With HSE, we obtain for β-TiAl2O5 (space group Cmcm) a computed widest gap near the Fermi level of 4.712 eV and a computed gap between filled and empty levels of 4.712 eV.
Calculations on the point defect Vac_F^{0} (site 4 of 4) in monoclinic Ge2OF4 (space group Cc) (calculated in a cell of 28 atoms) with HSE yield a computed widest gap near the Fermi level of 1.619 eV and a computed gap between filled and empty levels of 0.687 eV.
With LDA, we obtain for the point defect Vac_P^{0} (next to 1 Al and 3 Ga) in trigonal Al2GaP3 (space group P3m1) (calculated in a cell of 24 atoms) (remark: doubtful: the moment doesn't fit the electron count, so bands are partly filled on this k-mesh) a computed widest gap near the Fermi level of 0.307 eV and a computed gap between filled and empty levels of 0.000 eV.
Calculations on the point defect P_O (next to 1 Ge) in hexagonal Bi2Ge3O9 (space group P63/m) (1 of 18 replaced) with HSE (remark: doubtful) yield a computed widest gap near the Fermi level of 1.918 eV.
Calculations on rhombohedral TlBa2KI6 (space group R3) with r2SCAN+D4 yield a computed widest gap near the Fermi level of 4.353 eV and a computed gap between filled and empty levels of 4.353 eV.
Calculations on tetragonal AgKC2 (space group P4/mmm) with HSE yield a computed widest gap near the Fermi level of 3.417 eV and a computed gap between filled and empty levels of 3.417 eV.
As measured, Al2SiO5 (Pnma) has a band gap of 9.1 eV (single crystal, XPS valence edge plus core-level electron energy loss onset). Calculations on sillimanite (Al2SiO5) (space group Pnma) with HSE yield a computed widest gap near the Fermi level of 7.081 eV and a computed gap between filled and empty levels of 7.081 eV.
Calculations on the point defect Vac_Cl^{0} (next to 1 Mg and 2 Mn) in a sheet of MnMg2Cl6 (calculated in a cell of 27 atoms) with HISS yield a computed widest gap near the Fermi level of 3.190 eV, a computed gap between filled and empty levels of 2.201 eV, a net spin moment of the cell of 14 μB and a largest spin moment on one atom of 4.653 μB.
Calculations on monoclinic BaRb2O2 (space group C2/m) with HSE yield a computed widest gap near the Fermi level of 0.806 eV and a computed gap between filled and empty levels of 0.806 eV.
When undoped Al2S3 (wurtzite) is measured, the band gap is 4.1 eV (298 K). With HSE, we obtain for the point defect Br_S (3-fold site) in tetragonal Al2S3 (space group I41md) (1 of 24 replaced) a computed widest gap near the Fermi level of 4.109 eV and a computed gap between filled and empty levels of 0.000 eV.
With r²SCAN, we obtain for a neutral S interstitial in ZrSn4S7Se3 (space group P3m1) (45-atom cell) a computed widest gap near the Fermi level of 0.823 eV and a computed gap between filled and empty levels of 0.823 eV.
With r2SCAN+D3(BJ), we obtain for the point defect Bi_La^{0} in monoclinic BiLaRb2Se4 (space group P2/m) (calculated in a cell of 32 atoms) a computed widest gap near the Fermi level of 2.008 eV and a computed gap between filled and empty levels of 2.008 eV.